Task: estimate the DFT (PBEsol) result for monoclinic ZrO2.
Answer: isotropic shear modulus 90.9 GPa, isotropic Young's modulus 234 GPa, isotropic Poisson's ratio 0.287, elastic constant C11 305 GPa, elastic constant C12 169 GPa and elastic constant C13 88.9 GPa
When ZrO2 (P21/c) is measured, the shear modulus is 97 GPa (monoclinic, polycrystal, extrapolated to zero porosity), the Young's modulus is 241 GPa (monoclinic) and the Poisson's ratio is 0.3 (monoclinic, ceramic).

Task: estimate the OFR2 result for rocksalt CrN.
Answer: isotropic shear modulus 178 GPa, isotropic Young's modulus 438 GPa and isotropic Poisson's ratio 0.230
Experimentally, it has a Young's modulus of 400 GPa (298 K). Experimentally, CrN (Fm-3m) has a Poisson's ratio of 0.22 (film).

Q: What does rVV10 give for alpha-Li2O?
A: The isotropic shear modulus is 70.5 GPa, the isotropic Young's modulus is 164 GPa, the isotropic Poisson's ratio is 0.166, the elastic constant C11 is 206 GPa, the elastic constant C12 is 19.9 GPa and the elastic constant C13 is 19.9 GPa.
Measurements on Li2O (Fm-3m) find a Young's modulus of 140 GPa (ceramic), a C11 of 202 GPa (300 K, inelastic neutron scattering) and a C12 of 21.5 GPa (300 K, inelastic neutron scattering).

Q: What does r2SCAN meta-GGA give for orthorhombic Ba2YCu3O7 [Pmmm]?
A: The isotropic shear modulus is 65.3 GPa, the isotropic Young's modulus is 167 GPa, the isotropic Poisson's ratio is 0.280, the elastic constant C11 is 239 GPa, the elastic constant C12 is 127 GPa and the elastic constant C13 is 67.8 GPa.
Experimentally, Ba2YCu3O7 (Pmmm) has a shear modulus of 38.9 GPa (207 K, bulk YBCO with microcracks), a Young's modulus of 189 GPa (orthorhombic, 300 K, TSMG-textured, AFM force spectroscopy) and a Poisson's ratio of 0.26.

Q: What does r2SCAN+D4 give for rocksalt EuTe [Fm-3m]?
A: The isotropic shear modulus is 26.0 GPa, the isotropic Young's modulus is 63.0 GPa, the isotropic Poisson's ratio is 0.211, the elastic constant C11 is 98.3 GPa, the elastic constant C12 is 5.4 GPa and the elastic constant C13 is 5.4 GPa.
In the lab, it shows a C11 of 93.6 GPa (77.6 K) and a C12 of 6.7 GPa (77.6 K).

Task: estimate the r2SCAN+D3 result for wolframite InNbO4.
Answer: isotropic shear modulus 69.0 GPa, isotropic Young's modulus 184 GPa, isotropic Poisson's ratio 0.333, elastic constant C11 273 GPa, elastic constant C12 155 GPa and elastic constant C13 156 GPa

Q: What does optB88-vdW give for chalcopyrite CuAlS2 [I-42d]?
A: The isotropic shear modulus is 34.8 GPa, the isotropic Young's modulus is 91.3 GPa, the isotropic Poisson's ratio is 0.314, the elastic constant C11 is 109 GPa, the elastic constant C12 is 65.2 GPa and the elastic constant C13 is 68.5 GPa.

Q: What does optB88-vdW give for C15 NbCr2 [Fd-3m]?
A: The isotropic shear modulus is 51.5 GPa, the isotropic Young's modulus is 144 GPa, the isotropic Poisson's ratio is 0.396, the elastic constant C11 is 289 GPa, the elastic constant C12 is 202 GPa and the elastic constant C13 is 202 GPa.
In experiments on it, the shear modulus is 81.7 GPa (experiment quoted from Thoma et al. 1997), the Young's modulus is 220 GPa (Laves, 298 K, approximate value) and the Poisson's ratio is 0.34 (experiment quoted from Chu et al. 1995).

Q: What does r2SCAN meta-GGA give for hcp Cd?
A: The isotropic shear modulus is 23.1 GPa, the isotropic Young's modulus is 59.7 GPa, the isotropic Poisson's ratio is 0.291, the elastic constant C11 is 127 GPa, the elastic constant C12 is 47.5 GPa and the elastic constant C13 is 32.4 GPa.
As measured, it has a shear modulus of 23.6 GPa (single crystal, Hill average of measured single-crystal constants), a Young's modulus of 62 GPa (polycrystal, 298 K), a Poisson's ratio of 0.29 (hcp), a C11 of 110 GPa (hexagonal, single crystal, 293 K, isothermal), a C12 of 40.4 GPa (hcp, single crystal, 298 K) and a C13 of 40.53 GPa (hcp, single crystal, 300 K, adiabatic).

Q: What does MS2 give for Fe3Si [Fm-3m]?
A: The isotropic shear modulus is 127 GPa, the isotropic Young's modulus is 323 GPa, the isotropic Poisson's ratio is 0.268, the elastic constant C11 is 331 GPa, the elastic constant C12 is 182 GPa and the elastic constant C13 is 182 GPa.
In experiments on it, the shear modulus is 88 GPa (experimental value quoted from Rausch and Kayser), the Young's modulus is 203.07 GPa, the C11 is 232 GPa (single crystal, 293 K, ultrasonic) and the C12 is 156 GPa (single crystal, 293 K, ultrasonic).

Q: What does rev-vdW-DF2 give for brucite Mg(OH)2?
A: The isotropic shear modulus is 39.4 GPa, the isotropic Young's modulus is 94.0 GPa, the isotropic Poisson's ratio is 0.193, the elastic constant C11 is 159 GPa, the elastic constant C12 is 44.4 GPa and the elastic constant C13 is 12.0 GPa.
Experimentally, Mg(OH)2 (P-3m1) has a shear modulus of 33.4 GPa (Brillouin elastic constants), a C11 of 156.7 GPa (brucite, trigonal, single crystal, 300 K, Brillouin scattering), a C12 of 44.4 GPa (brucite (CdI2-type, trigonal), single crystal, 300 K, Brillouin spectroscopy) and a C13 of 12 GPa (brucite, trigonal, single crystal, 300 K, Brillouin scattering).

Task: estimate the vdW-DF3-opt2 result for cubic Ta [Im-3m].
Answer: isotropic shear modulus 64.3 GPa, isotropic Young's modulus 175 GPa, isotropic Poisson's ratio 0.358, elastic constant C11 278 GPa, elastic constant C12 169 GPa and elastic constant C13 169 GPa
When it is measured, the shear modulus is 69 GPa (0 K), the Young's modulus is 186 GPa (bulk), the Poisson's ratio is 0.342 (bcc, 298 K), the C11 is 260.9 GPa (single crystal, 300 K) and the C12 is 160.98 GPa (bcc, single crystal, 298 K, adiabatic).